Computed values

formula  space group  functional  result  measured
LiCuO2  C2/m  r²SCAN+rVV10  density 4.66 g cm⁻³; energy relative to the most stable decomposition products 30 meV atom⁻¹; cohesive energy of the solid 4.15 eV atom⁻¹  -
gallium orthoarsenate  Cmmm  r2SCAN  volume 9.5 Å3/atom  GaAsO4 (P3121): volume = 13.61 Å³/atom (173 K, diffraction)